DFT results

| crystal | symmetry | case | method | remark | result | lab value |
|---|---|---|---|---|---|---|
| Ta2NbW9 | No. 71 | - | optB88-vdW | - | DOS near EF (about ±0.4 eV) 0.423 states/eV per atom | - |
| W3B | No. 63 | neutral interstitial H atom, 24-atom supercell | DFT (r2SCAN) | - | largest displacement of a host atom 0.072 Å | - |
| SrTiF6 | R-3m | (11-20) surface, 3.6 Å film | HISS | - | ionization potential 11.66 eV | - |
| alpha-Zn3V2O8 | - | substitutional Ge impurity at the Zn site (site 1 of 2), 1 out of 6 | hybrid DFT (HSE06) | doubtful | calculated largest eigenvalue gap in the neighborhood of the Fermi level 2.623 eV | undoped Zn3V2O8 (Cmce): band gap = 2.96 eV (powder, UV-vis absorption edge with integrating sphere) |